Calculated properties

With PBEsol, we obtain for Ca2SbBr (space group P4/mmm) a volume of 29.7 A^3/atom. Calculations on NiAs-type MgSe (space group P63/mmc) with PBEsol yield a volume of 20.3 A^3/atom. With HSEsol, we obtain for MgZn4S3Te2 (space group R3m) a volume of 23.3 A^3/atom. Calculations on LiS8 (space group P-1) (at 4.5 GPa) with r²SCAN+D3(BJ) yield a volume of 18.3 A^3/atom. With r²SCAN, we obtain for BiHgSbF₈ (space group No. 8) a volume of 15.9 A^3/atom. With LDA, we obtain for AgScTe₂ (space group No. 113) a volume of 24.4 A^3/atom. With SCAN+rVV10, we obtain for A15 AuTa₃ a volume of 17.1 A^3/atom. In the lab, it shows a volume of 17.78 Å³/atom (diffraction). Calculations on CaMgZn2Al (space group I-4m2) with PET-OMat-S (machine-learned potential) yield a volume of 21.0 A^3/atom.